First-principles data

Crystal & Symmetry & Method & Remark & V/N [Å^3/atom] & measured \\
\hline
Ta3W5 & Im-3m & PBEsol & - & 16.3 & - \\
La8As5S3 & No. 166 & HSE06 & - & 27.9 & - \\
NbAu2 & No. 139 & rVV10+SOC & - & 18.1 & NbAu2 (P6/mmm): volume = 16.89 Å³/atom (diffraction) \\
PtPd & No. 187 & r2SCAN & - & 15.2 & - \\
Y2Sc2BiTe3 & No. 65 & HSE06 & - & 27.7 & - \\
ordered GaP0.2Sb0.8 & No. 44 & PBEsol & - & 26.6 & - \\
ordered NbRhAs0.5P0.5 & No. 11 & BEEF-vdW & - & 15.1 & - \\
Ca2Cu3Al & No. 194 & PET-MAD-S 1.6 (machine-learned potential) & - & 18.1 & - \\
Rh2Co3Ni & No. 156 & PBEsol & - & 11.7 & - \\
Mn4Pt4Ni5 & No. 87 & PBEsol & not the ground state & 12.6 & - \\
BaAg2BSe4 & No. 121 & PBEsol & - & 22.5 & - \\
Ni4Ag5 & No. 139 & SevenNet-l3i5 (machine-learned potential) & - & 15.1 & - \\